{"formula": "SrBe(CO₃)₂", "sg": "C2", "xc": "HSE06", "calculated Eg^dir [eV]": 7.19}
{"formula": "Sr₂SnS₃F₂", "sg": "Pnma", "xc": "HSE06", "calculated Eg^dir [eV]": 3.21}
{"formula": "potassium scandium telluride (KScTe₂)", "sg": "I4/mcm", "xc": "r2SCAN+rVV10", "calculated Eg^dir [eV]": 1.54}
{"formula": "Cs2TlYCl6", "sg": "Fm-3m", "xc": "HSE06", "calculated Eg^dir [eV]": 5.01}
{"formula": "mercury zinc chloride (HgZnCl₄)", "sg": "I4̄", "xc": "HSE06", "calculated Eg^dir [eV]": 3.92}
{"formula": "Ba₃O₂(O₂)", "sg": "Imm2", "xc": "HSE06", "calculated Eg^dir [eV]": 4.23}
{"formula": "Ba3(CN2)Cl4", "sg": "R-3m", "xc": "HSE06", "calculated Eg^dir [eV]": 4.15}
{"formula": "KMg₄(BO₃)₃", "sg": "P2/c", "xc": "HSE06", "calculated Eg^dir [eV]": 5.29}
{"formula": "cesium zinc aluminum sulfide (CsZnAlS₃)", "sg": "Amm2", "xc": "r2SCAN", "calculated Eg^dir [eV]": 3.47}
{"formula": "RbTaB₆O₁₂", "sg": "R3̄", "xc": "HSE06", "calculated Eg^dir [eV]": 6.58}
{"formula": "thallium yttrium gallium sulfide (TlY₂GaS₄)", "sg": "R3̄m", "xc": "r2SCAN", "calculated Eg^dir [eV]": 2.41}
{"formula": "MgNb2O6", "sg": "Pbcn", "xc": "HSE06", "calculated Eg^dir [eV]": 5.30, "density ρ [g/cm³]": 5.00, "decomposition energy ΔEd (compound minus competing phases) [meV per atom]": -43, "lab value": "optical gap 4.2 eV (single crystal, 15 K, optical absorption edge), density 5.04 g/cm³ (columbite)"}
{"formula": "rubidium lead chloride (RbPb₂Cl₅)", "sg": "I4/mcm", "xc": "PBEsol", "calculated Eg^dir [eV]": 3.85, "lab value": "RbPb2Cl5 (monoclinic, P21/c): band gap 4.83 eV"}
{"formula": "RbSbTe₂", "sg": "R3̄m", "xc": "r2SCAN+rVV10", "calculated Eg^dir [eV]": 1.37}
{"formula": "AuSiP", "sg": "R3m", "xc": "r2SCAN+rVV10", "calculated Eg^dir [eV]": 1.20}
{"formula": "calcium iron hydride", "sg": "Fm3̄m", "xc": "r2SCAN", "calculated Eg^dir [eV]": 2.05}
{"formula": "Li₂WO₄·H₂O", "sg": "P1", "xc": "PBEsol", "calculated Eg^dir [eV]": 5.16}
{"formula": "antiperovskite Ca3PbO", "sg": "Pm-3m", "xc": "r2SCAN", "calculated Eg^dir [eV]": 0.19}
{"formula": "Si₃P₂S₇", "sg": "C2", "xc": "HSE06", "calculated Eg^dir [eV]": 3.55}
{"formula": "Sb₂O₂(CO₃)", "sg": "Cc", "xc": "r2SCAN+rVV10", "calculated Eg^dir [eV]": 3.96}
{"formula": "praseodymium scandium rhodium oxide (Pr₄Sc₅Rh₇O₂₄)", "sg": "P2₁/c", "xc": "HSE06", "remark": "4f levels left out", "calculated Eg^dir [eV]": 2.51}
{"formula": "intermetallic Na₃NdBi₂", "sg": "P3̄m1", "xc": "r2SCAN+rVV10", "remark": "4f levels left out", "calculated Eg^dir [eV]": 0.80}
{"formula": "CaY2H4O2", "sg": "I4/mmm", "xc": "HSE06", "calculated Eg^dir [eV]": 3.15}
{"formula": "lithium rhodium hydride (Li₃RhH₄)", "sg": "Cmcm", "xc": "HSE06", "calculated Eg^dir [eV]": 1.15}
{"formula": "RaCd2As2", "sg": "P-3m1", "xc": "HSE06", "calculated Eg^dir [eV]": 0.51}
{"formula": "B₃AsP₂", "sg": "R3m", "xc": "HSE06", "calculated Eg^dir [eV]": 3.53}
{"formula": "Li₃Lu(BO₃)₂", "sg": "P3̄", "xc": "HSE06", "calculated Eg^dir [eV]": 6.97, "density ρ [g/cm³]": 4.30}
{"formula": "CsBa₂SnS₄Cl", "sg": "P2₁/c", "xc": "HSE06", "calculated Eg^dir [eV]": 3.77}
{"formula": "lithium tin phosphide (LiSnP)", "sg": "R3m", "xc": "HSE06", "calculated Eg^dir [eV]": 2.11}
{"formula": "cesium thallium vanadium oxide (Cs₂Tl₂V₂O₇)", "sg": "P3̄m1", "xc": "HSE06", "calculated Eg^dir [eV]": 3.46, "calculated fundamental gap including spin–orbit effects [eV]": 3.24}
{"formula": "LaTeBr", "sg": "Pmmn", "xc": "HSE06", "calculated Eg^dir [eV]": 2.72}
{"formula": "La2(CN2)3", "sg": "R-3c", "xc": "HSE06", "calculated Eg^dir [eV]": 5.00}